Computed values

crystal, symmetry, case, method, remark, result, measured
Sc2NiPd, P4/mmm, -, DFT (PBEsol), -, density of states within about 0.4 eV of the Fermi level 0.715 states/eV per atom, -
MnO₄, P2/m, spins alternating (100) planes, TM, -, density of states within about 0.4 eV of the Fermi level 0.429 states/eV per atom; largest spin moment on one atom 2.093 μB, -
AlB2-type CrB₂, P6/mmm, +1% uniaxial strain along [0001], LAK, -, density of states within about 0.4 eV of the Fermi level 0.442 states/eV per atom; largest spin moment on one atom 2.261 μB, "CrB2 (P6/mmm): ordered moment 0.5 μB (for Cr, in a cycloidal order, by neutron scattering, on a very thin sample)"
Pt2S2SeTe, P21/m, at 0.5 GPa, r2SCAN+D3(BJ), -, density of states within about 0.4 eV of the Fermi level 0.199 states/eV per atom, -
Al₄AuNi₇, Pm, -, r2SCAN+rVV10, -, density of states within about 0.4 eV of the Fermi level 0.527 states/eV per atom, -
Sb2AsTe, C2/m, +4.5% shear strain between [010] and [100], HSE06 hybrid DFT, -, density of states within about 0.4 eV of the Fermi level 0.492 states/eV per atom; energy relative to the unstrained cell 3.969 meV/atom; shear stress 0.907 GPa, -
CuFeSi, Cmcm, at 8 GPa, r2SCAN meta-GGA, -, density of states within about 0.4 eV of the Fermi level 0.411 states/eV per atom; largest spin moment on one atom 2.277 μB, -
CrMo₂NbN₄, P3m1, P3m1 order with 9% unlike pairs, BEEF-vdW, -, density of states within about 0.4 eV of the Fermi level 0.591 states/eV per atom, -
Al₅InNSb₅, P3m1, -, r2SCAN meta-GGA, -, density of states within about 0.4 eV of the Fermi level 0.098 states/eV per atom, -
Ni₉Y₂Mg, R3m, +0.75% biaxial strain in the (10-10) plane, HSE06 hybrid DFT, -, density of states within about 0.4 eV of the Fermi level 0.372 states/eV per atom; spin polarisation near the Fermi level -23.16 %; largest spin moment on one atom 0.813 μB, -
ZrMo₄STe₉, Cm, -, DFT-LDA, -, density of states within about 0.4 eV of the Fermi level 0.390 states/eV per atom, -
NbZr₂Hf₂S₁₀, P3m1, -0.5% biaxial strain in the (0001) plane, MGGAC, -, density of states within about 0.4 eV of the Fermi level 0.181 states/eV per atom, -
CuPt₆Sb, P4/mmm, P4/mmm order with 67% unlike pairs, r2SCAN+SOC, doubtful, density of states within about 0.4 eV of the Fermi level 0.696 states/eV per atom; energy relative to the Fm-3m order -7.564 meV/atom, -
WNb₁₁, Immm, -0.75% uniaxial strain along [010], HSE06 hybrid DFT, -, density of states within about 0.4 eV of the Fermi level 1.096 states/eV per atom, -
Sn4Zn4Te3Se5, Cmm2, -, TASK, -, density of states within about 0.4 eV of the Fermi level 0.068 states/eV per atom, -
BiSnAg, P4̄3m, -, HSE12+SOC, -, density of states within about 0.4 eV of the Fermi level 0.444 states/eV per atom, -
Ge2STe3, P-3m1, on the lattice of Hf2STe3, r2SCAN+rVV10, -, density of states within about 0.4 eV of the Fermi level 0.483 states/eV per atom, -
InFe₂Ti, P4/mmm, spins up-up-down-down, AM05, -, density of states within about 0.4 eV of the Fermi level 1.112 states/eV per atom; largest spin moment on one atom 0.540 μB, -
GeSi₃C₃Sn, P3m1, -2% uniaxial strain along [0001], GFN1-xTB (tight binding), -, "density of states within about 0.4 eV of the Fermi level 0.078 states/eV per atom; energy relative to the unstrained cell 4.635 meV/atom; uniaxial stress, positive in tension -5.279 GPa", -
AuNi₉Sb₂, P4/mmm, -, DFT (PBEsol), -, density of states within about 0.4 eV of the Fermi level 1.171 states/eV per atom; spin polarisation near the Fermi level -4.43 %; largest spin moment on one atom 0.133 μB, -
RhCaAs, P2₁3, at 4 GPa, r2SCAN meta-GGA, -, density of states within about 0.4 eV of the Fermi level 0.305 states/eV per atom, -
Cu₂PuSi₂, I4/mmm, -, HSE06 hybrid DFT, -, density of states within about 0.4 eV of the Fermi level 0.495 states/eV per atom; largest spin moment on one atom 4.868 μB, -
Pt₄V, C2/m, -, HSE12s, -, density of states within about 0.4 eV of the Fermi level 0.841 states/eV per atom, -
Hf₇TaN₄, P3m1, on the lattice of TaNb7N4, DFT (PBEsol), -, density of states within about 0.4 eV of the Fermi level 0.589 states/eV per atom, -
Bi₂ZrTi₃P₂, P6̄m2, -, r2SCAN+SOC, -, density of states within about 0.4 eV of the Fermi level 0.501 states/eV per atom, -
AlB₅N₃Sb₃, Amm2, -, SCAN, doubtful, density of states within about 0.4 eV of the Fermi level 0.233 states/eV per atom, -
Bi₂SbTe₄, Imma, -, r2SCAN+SOC, -, density of states within about 0.4 eV of the Fermi level 0.352 states/eV per atom, -
Mo₂WO₈, P3̄m1, -, HSE06 hybrid DFT, -, density of states within about 0.4 eV of the Fermi level 0.206 states/eV per atom, -
Co₆Pt₅Mn, Cmmm, -, DFT (PBEsol), -, density of states within about 0.4 eV of the Fermi level 1.331 states/eV per atom; spin polarisation near the Fermi level -35.73 %; largest spin moment on one atom 3.100 μB, -
ZrW₃S₆Te₂, Imm2, -2% uniaxial strain along [001], r2SCAN+D3(BJ), -, "density of states within about 0.4 eV of the Fermi level 0.389 states/eV per atom; energy relative to the unstrained cell 4.662 meV/atom; uniaxial stress, positive in tension -3.532 GPa", -
Cd₈Co₄Mg₄CaSr₂Ba, I4/mmm, -, DFT (PBEsol), -, density of states within about 0.4 eV of the Fermi level 0.613 states/eV per atom, -
Ge₇Si₄C₃, R3m, +2.4% biaxial strain in the (0001) plane, vdW-DF-cx, -, density of states within about 0.4 eV of the Fermi level 0.076 states/eV per atom, -